According to PBE, a Lu2PBi(11-20) slab (space group R-3m) (film 8.0 angstroms in thickness) has a work function φ of 3.91 eV.
At the PBEsol level, RbCuTiPN (space group Pmm2) shows an excess enthalpy over a mechanical mixture of P-4m2 RbCuTiN2 and P-4m2 RbCuTiP2 of 13.82 meV atom⁻¹.
At the PBE level, Bi substituting for Si in ordered Ge0.5Si0.5S2 (space group I-4) (sublattice concentration 1/5) shows an energy of substitution of 2.52 eV.
At the PBEsol level, InScAlN3 (space group Imm2) shows a calculated energy band gap of 1.82 eV.
At the r²SCAN level, a neutral H interstitial in AlInS3 (space group R3c) (30-atom supercell) shows a maximum displacement of a host atom from its unrelaxed position of 0.224 Å.
According to SevenNet-0 (machine-learned potential), Cd4ZnMgO6 (space group Cm) has a volume per atom of 15.3 A^3/atom.
According to rev-vdW-DF2, a two-dimensional crystal of ordered SnS0.5Se0.5 (space group Amm2) (4L) has a mean nearest-neighbor separation of 2.664 Å, a thickness between the outermost atoms of 20.27 Å and an average layer spacing d_avg of 5.808 Å.
According to PBEsol, LiBC (lithium borocarbide) (space group P6_3/mmc) has a calculated largest Eg near the Fermi energy of 0.784 eV and a calculated highest occupied to lowest unoccupied eigenvalue gap of 0.784 eV.
According to AM05, MgNaP (space group Cmc2_1) has a calculated energy band gap of 0.86 eV.
At the HSE06@PBE level, HfSnSi2O8 (space group I-4m2) shows a calculated energy band gap of 4.76 eV.
According to PBE, SnPbCs2Cl6 (space group P4/mmm) has an E_form of -1.55 eV per atom.
At the PBE level, ordered Mg0.25Cd0.5Zn0.25Te (space group Cm) shows a transverse sound velocity vt of the polycrystalline aggregate of 1.708 km/s and a ΘD (elastic) of 175.8 K.
According to PBEsol, the (100) surface of NaLiGa2Te4 (space group I-4) (16.9 Å film) has a surface energy of 0.34 J m⁻².
According to SevenNet-0+D3(BJ) (machine-learned potential), HfSSe (space group P2/m) has a volume per atom of 22.8 A^3/atom.
According to HSE06, a two-dimensional crystal of ordered In0.5Ga0.5Se (remark: doubtful) has an E_vac − E_VBM of 6.57 eV.
According to PBE, ordered TiGe0.5Si1.5 (space group C2) has a volume per atom of 14.7 A^3/atom.
According to AM05, a neutral Li vacancy (site 1 of 2) in Li4GeO4 (space group Cmcm) (36-atom cell, from the pure elements) (remark: doubtful: it includes the strain energy of another functional's geometry) has an E_f of 4.27 eV.
According to PBE, a sheet of PtS2 (space group P-3m1) (2 layers) has an E_vac − E_VBM of 5.52 eV.
At the PET-OMat-S (machine-learned potential) level, the (110) surface of B2 RuAl (space group Pm-3m) (10.6 Å film) shows a surface energy of 2.11 J m⁻².
As measured, TiO2 (P42/mnm) has an ionisation energy of 7.57 eV (single crystal, (001) face, UPS work function plus XPS valence-band edge). According to PBEsol, a bronze-phase titanium(IV) oxide(001) slab (film 12.5 angstroms in thickness) has an E_vac − E_VBM of 6.95 eV.
At the PBE+D3(BJ) level, P substituting for S (site 1 of 4) in W3MoS8 (space group Pmm2) (1 in 16) shows an energy of substitution of 1.80 eV.
At the PBE level, a MoTa2Si6(001) slab (space group C222) (film 13.1 angstroms in thickness) shows a work function φ of 4.12 eV.
At the PBE level, a CuCoCr(110) slab (space group Imm2) (film 10.1 angstroms in thickness) (remark: doubtful) shows a work function φ of 4.91 eV.
At the MACE-MPA-0 (machine-learned potential) level, a (110) slab of zircon (ZrSiO4) (film 7.1 angstroms in thickness) shows a surface energy of 1.11 J m⁻².
At the PBEsol level, Ga6PAs5 (space group P3m1) (remark: doubtful) shows an average electronic part of the relative permittivity of 14.17 and a static refractive index n(0) averaged over directions of 3.764.
According to PBE+D3(BJ), a neutral Ca-on-Sr antisite in Sr2CaO3 (space group P-3m1) (under -2.4% of biaxial strain in the (0001) plane ({111} on the underlying cubic axes), 24-atom cell, from the pure elements) (remark: doubtful: it includes the strain energy of another functional's geometry) has an E_f of -0.38 eV.
At the HSEsol level, a two-dimensional crystal of MoSeTe (space group P6_3mc) (2L) (remark: doubtful) shows an E_vac − E_VBM of 5.93 eV.
At the LDA level, a beta-Ni4Mo(001) slab (film 7.0 angstroms in thickness) shows an electronic DOS in a window of about ±0.2 eV centered on the Fermi energy of 1.007 states/eV per atom.
At the BLYP level, HfGeO4 (hafnium germanate) (space group Cmmm) shows an average electronic part of the relative permittivity of 4.609 and a static refractive index n(0) averaged over directions of 2.147.
At the optB86b-vdW level, a (001) film of Ta (about 10 Å thick, with Ti for the outermost Ta) shows a calculated energy band gap of 0.00 eV.
Measurements on TaS2 (P63/mmc) find a work function of 5.6 eV. According to PBE, a sheet of 3R-TaS2 (space group R3m) (4 layers) has a work function φ of 5.97 eV.
At the PBE+D3(BJ) level, a neutral Se vacancy (site 1 of 3) in ordered WS0.5Se1.5 (space group P-3m1) (36-atom supercell) shows a mean outward NN displacement Δr around the defect of -0.079 Å and a maximum displacement of a host atom from its unrelaxed position of 0.089 Å.